DFT results

Within band alignment in G0W0 (on r²SCAN's bands), the (011) surface plane of calcium thiogallate in Cccm is found to have an E_vac − E_VBM at the G0W0 level of 7.77 eV and an EA (G0W0, most stable surface) of 3.39 eV.
Niobium replacing tin in Zn₂SnGeN₄ in Pmn2₁ was studied in a hydrogen-like model (on r²SCAN's band mass) (remark: a hydrogen-like estimate), where its HSE06 donor charge transition level below the conduction band minimum equals 0.02 eV and its HSE06 depth of the defect's deepest level from the nearer band edge equals 0.02 eV.
TaNbV in Fmm2 was studied in r2SCAN, where its magnetization M equals 0.00 μB/atom.
Within r2SCAN, the (20-21) surface plane of triniobium aluminide in P6₃/mmc (remark: perhaps lowered by a distortion) is found to have an E_surf of 2.00 J m-2.
The (001) surface plane of TbNb₂N₄ in Cmcm was studied in r2SCAN, where its E_surf equals 1.71 J m-2.
Ag6TlTe2 in P4/mmm was studied in r2SCAN, where its magnetization M equals 0.00 μB/atom.
Within r²SCAN+rVV10, BaCu₂Zn₃ in Cmcm is found to have a heat of formation of -0.19 eV atom⁻¹.
Within r2SCAN, the (10-2) surface of Pd13B2 in P-1 is found to have an E_surf of 1.73 J m-2.
Within r²SCAN+rVV10, Sn₅Se₆ in C2/m is found to have an elongation of the equilibrium morphology of 1.01, a flatness of the Wulff construction of 1.05, a Wulff area fraction of the main facet family of 26 %, an area-weighted mean surface energy from the Wulff construction of 0.333 J m-2, an E_form (5 nm NP) of -0.352 eV atom⁻¹ and a sphericity of the Wulff shape of 0.95.
Al2TeSe2 in R-3m was studied in r²SCAN+rVV10, where its density equals 4.83 g/cm³, its E_coh equals 3.81 eV atom⁻¹ and its density of states at the Fermi level equals 0.151 per eV per atom.
Within DD-r²SCANH with spin-orbit coupling, Ba2Sc2O5 in Pbam is found to have a DD-r2SCANH minimum direct gap minus fundamental gap of 0.15 eV.
AgGa₁₆Sn₇O₃₂ in Cm was studied in r2SCAN (remark: the magnetic order is undecided), where its maximum on-site magnetic moment equals 0.15 μB and its saturation magnetisation μ_0M_s equals 0.01 T.
A neutral oxygen monovacancy in CsCuO₂ in Cmcm was studied in r2SCAN, where its vacancy-induced change in total magnetic moment equals 0.00 μB.
Within r2SCAN, oxygen at an interstitial site in V₄SiC₂ in Cmcm is found to have a binding energy of an extra oxygen atom to the host lattice of 0.90 eV, a change in cell volume induced by one extra oxygen atom of 8.7 Å3 and a total magnetic moment of the cell with one extra O atom relative to the pristine cell of 0.00 μB.
Within r2SCAN, Zr₂₃TaN₁₂ in Pmm2 is found to have a magnetization M of 0.00 μB/atom.
A single bromine impurity atom in TiVC₂ in R-3m was studied in r2SCAN, where its ΔH_sol(Br on C site) equals 3.33 eV, its solution energy of Br on the C site at saturation equals 4.68 eV and its volume change per Br atom substituting for C equals 15.9 Å3.
Within r2SCAN, Li2PtGe2 in I41/amd is found to have a volume of 15.9 Å3/atom.
Within r²SCAN+rVV10, Y₅Ge₃ in P6₃/mcm is found to have a K0 of 76 GPa.
ilmenite sodium niobium oxide was studied in HSE06, where its volume equals 12.9 Å3/atom. In experiments on it, the volume is 12.83 Å³/atom (diffraction).
Within r2SCAN, a neutral nitrogen monovacancy in AuTi₅N₄ in P6₃/mmc (under nitrogen-rich conditions) is found to have an E_form of 2.98 eV.
Within r2SCAN, Nb6AlSb in Pm-3 is found to have a heat of formation of -0.29 eV atom⁻¹.
Within r2SCAN, interstitial Na in Zr3N4 in Pnma (remark: may include the filling of a band) is found to have a binding energy of an extra sodium atom to the host lattice of -2.68 eV and an insertion voltage V_ins (one Na atom added) of -2.68 V.
Within r²SCAN+rVV10, CaI2 in P-3m1 is found to have a volume of 40.4 Å3/atom.
Within r²SCAN+rVV10, Bi2In4Se9 in P21/m is found to have a heat of formation of -0.59 eV atom⁻¹.
Ca₃CuSi₂ in Pnma was studied in r²SCAN+rVV10, where its K0 equals 48 GPa.
The (10-2) surface plane of Cd₂TeI₃ in P2₁/c (against: TiO2) was studied in r²SCAN+rVV10, where its ionisation potential from a semi-local functional equals 6.61 eV and its CBM depth below vacuum (semi-local functional) equals 4.43 eV.
thortveitite-type cadmium pyroarsenate was studied in HSE06 with spin-orbit coupling where it matters, at 300 K, where its n-type DOS effective mass md* at the HSE06 level equals 0.32 mₑ.
Within r2SCAN, the (110) surface plane of Hf₂ZrAs in P4₂/n (remark: on (110), with the saddle 0.41 eV below the gas) is found to have a r2SCAN activation energy for NH₃ dissociation from the gas phase of 0.00 eV.
ScZr₂N₃ in C2/m was studied in r2SCAN, where its density equals 6.31 g/cm³, its decomposition energy ΔEd (compound minus competing phases) equals 5 meV per atom, its E_coh equals 7.01 eV atom⁻¹ and its density of states at the Fermi level equals 0.27 per eV per atom.
Within r2SCAN, Zr₃₁CdGa₁₆ in Fmm2 is found to have a heat of formation of -0.51 eV atom⁻¹.
The (001) surface plane of Co₃Ge₂Si in P1 was studied in r2SCAN, where its adsorption energy of intact H₂O (r²SCAN) equals -0.65 eV.
Within r2SCAN, Mn₂VGe in Fm-3m is found to have a shear modulus of 46 GPa and an E of 122 GPa.